DFT results

PBEsol run on hexagonal LaRu3Si2 (space group P6/mmm) finished: unit-cell edge length a = 5.624 Å, cell length c = 3.573 Å; vs lab value: a = 5.676, c = 3.558 Å (powder XRD at room temperature)
LDA run on (11-20) trigonal AuGaTe2 surface (space group P3m1), 8.8 Å thick film finished: γ_surf = 0.18 J/m^2
PBE+D3(BJ) run on monoclinic In3GaSe4 (space group Pm), two-dimensional (2D) nanosheet, 2 monolayers finished: average nearest-neighbor distance = 2.587 Å, geometric thickness (center to center of the outermost atoms) = 13.60 Å, average spacing between adjacent layers = 8.241 Å
PBEsol run on fcc Ir (space group Fm-3m) finished: theoretical band gap E_g = 0.00 eV; vs lab value: band gap 0 eV (fcc, a metal, no gap)
PW91 run on trigonal WMoSeTe3 (space group P3m1), neutral point defect V(Te) (site 1 of 3), cell size N_atoms = 24 finished: theoretical electronic gap between occupied and empty levels = 0.273 eV
LDA run on L12 Fe3Ga (space group Pm-3m) finished: density of states within about 0.4 eV of the Fermi energy = 0.797 states/eV per atom, spin polarization near the Fermi level = -18.69 %, largest on-site spin moment = 2.178 μ_B; vs lab value: Fe3Ga (Fm-3m): ordered moment 1.7 μB (for Fe)
PBE run on (100) α-As2Te3 surface, 13.9 Å thick film finished: average nearest-neighbor distance = 2.739 Å, z_max − z_min of the slab's atomic positions = 13.62 Å, closest atom–atom distance = 2.658 Å
HSE06@PBE run on trigonal GaAlN2 (space group P3m1) finished: theoretical largest energy gap near the Fermi level = 4.133 eV, theoretical electronic gap between occupied and empty levels = 4.133 eV
PBEsol run on (110) Heusler LiPd2Ga surface (space group Fm-3m), 6.3 Å thick film finished: WF = 4.07 eV
PBEsol run on L10 NiCu (space group P4/mmm), Pt substituting for Cu, 1 in 16 (remark: doubtful) finished: density of states within about 0.4 eV of the Fermi energy = 1.163 states/eV per atom, spin polarization near the Fermi level = -24.84 %
PBE run on orthorhombic GeSe2 (space group Fdd2) finished: average volume per atom = 29.6 Å³/atom
PBE run on (010) orthorhombic PtNiGe2 surface (space group Pmn21), 11.2 Å thick film finished: γ_surf = 1.47 J/m^2
SevenNet-0 (machine-learned potential) run on Ni3Sn (space group P63/mmc), (0001) surface, 8.4 Å film finished: γ_surf = 1.21 J/m^2
Vashishta (force field) run on (001) alpha-cristobalite SiO2 surface (space group P41212), 8.9 Å thick film finished: γ_surf = 0.32 J/m^2; vs lab value: SiO2 (phase not stated): mean surface energy 0.287 J/m² (surface free energy in vacuo)
PBE run on Hf2PS2Cl, two-dimensional (2D) nanosheet (remark: doubtful) finished: electron affinity (EA) = 5.11 eV
HSE06@PBE run on InGaAl2P4 (space group P3m1), (11-20) surface, 9.8 Å film finished: theoretical minimum direct band gap = 2.408 eV
LDA run on tetragonal ZnAl2Se4 (space group I-4) finished: formation energy from the elements = -0.84 eV/atom
PBE run on monoclinic Ge2Sb2Se2S3 (space group Cm) finished: average bond length from S to its 5 closest atoms = 2.819 Å
PET-OMat-S (machine-learned potential) run on tetragonal Cs2PbCdBr5Cl (space group P4/mmm) finished: average volume per atom = 38.5 Å³/atom
optB88-vdW run on monoclinic SnGe3S2Se2 (space group Pm), two-dimensional (2D) nanosheet, thickness 1 layer finished: theoretical minimum direct band gap = 1.429 eV
PET-MAD-S 1.6+D3(BJ) (machine-learned potential) run on cubic AlGa3Sb4 (space group P-43m) finished: average volume per atom = 28.6 Å³/atom
HSE06@PBE run on (10-10) 6H-ZnS surface (space group P63mc), 7.6 Å thick film finished: electron affinity (EA) = 3.73 eV; vs lab value: ZnS (cubic, F-43m): electron affinity 3.9 eV (298 K)
LDA run on (0001) beta-Si3N4 surface, 5.8 Å thick film finished: ionization potential = 6.62 eV
HSE06 run on (100) tetragonal Mg5S4Te surface (space group I-4m2), 4.1 Å thick film finished: theoretical minimum direct band gap = 2.020 eV
r²SCAN run on (10-10) ScMn2 Laves phase surface, 4.2 Å thick film (remark: doubtful: it includes the strain energy of another functional's geometry) finished: γ_surf = 2.09 J/m^2
PBEsol run on rhombohedral SiSn (space group R-3m), point defect Co(Si), substituted fraction x = 1/14 finished: unit-cell edge length a = 4.234 Å, cell length c = 20.54 Å, doped-site bond distance d_avg, averaged over the 4 nearest neighbours = 2.370 Å, relative change in volume per atom = -1.062 %
PBEsol run on (100) tetragonal HfO2 surface (space group P42/nmc), 8.9 Å thick film finished: z_max − z_min of the slab's atomic positions = 7.280 Å
MACE-MPA-0 (machine-learned potential) run on monoclinic SnCSi6 (space group Pm) finished: mixing energy relative to SnSi3 and CSi3 in the P3m1 structure = 27.11 meV/atom
PET-OMAD-S (machine-learned potential) run on SnPtSe3S, two-dimensional (2D) nanosheet finished: formation energy from the elements = -0.39 eV/atom
PBE run on (110) TiN surface, 13.5 Å thick film finished: density of states within about 0.2 eV of the Fermi energy = 0.441 states/eV per atom
PBE run on rhombohedral GeCSi6 (space group R3) finished: unit-cell edge length a = 8.949 Å, cell length c = 5.551 Å
r²SCAN run on orthorhombic In3P2As (space group Pmm2), point defect Sn(P) (site 3 of 3), substituted fraction x = 1/8 (remark: doubtful: the moment doesn't fit the electron count, so bands are partly filled on this k-mesh) finished: net spin magnetization integrated over the cell = 0.703 μ_B, largest on-site spin moment = 0.152 μ_B